Calculated properties

- intermetallic Li$_{2}$AgAl (space group F$\bar{4}$3m): DFT (PBEsol) atomic volume 15.0 Å³ per atom; vs measured: volume = 16.00 Å³/atom (diffraction)
- ordered Sc$_{0.5}$In$_{0.5}$N (space group P$\bar{4}$m2), +2% biaxial strain in the (001) plane: DFT-LDA atomic volume 14.6 Å³ per atom
- layered perovskite K$_{2}$MgF$_{4}$: SevenNet-l3i5 (machine-learned potential) atomic volume 15.5 Å³ per atom
- antiperovskite Ni$_{3}$CdN: PET-OMat-S (machine-learned potential) atomic volume 11.4 Å³ per atom; vs measured: volume = 11.40 Å³/atom (diffraction)
- tantalum molybdenum nitride (Ta$_{2}$MoN$_{3}$) (space group P$\bar{6}$): r2SCAN meta-GGA atomic volume 11.2 Å³ per atom
- alpha-WC: DFT (PBE) atomic volume 10.5 Å³ per atom; vs measured: volume = 10.38 Å³/atom (300 K, diffraction)
- gallium phosphide (GaP): r2SCAN+D4 atomic volume 20.0 Å³ per atom; vs measured: volume = 20.24 Å³/atom (diffraction)
- Y4SeS3 (space group Pm-3m): DFT (PBEsol) atomic volume 21.0 Å³ per atom
- D022 InPd$_{3}$: PET-MAD-S 1.6 (machine-learned potential) atomic volume 16.0 Å³ per atom
- orthorhombic Ca$_{2}$Si (space group Pnma): PET-OMAD-S (machine-learned potential) atomic volume 26.5 Å³ per atom
- NiCoSi2 (space group P4/mmm): DFT-LDA atomic volume 10.5 Å³ per atom
- WMo3N4 (space group P-6m2): r2SCAN meta-GGA atomic volume 10.0 Å³ per atom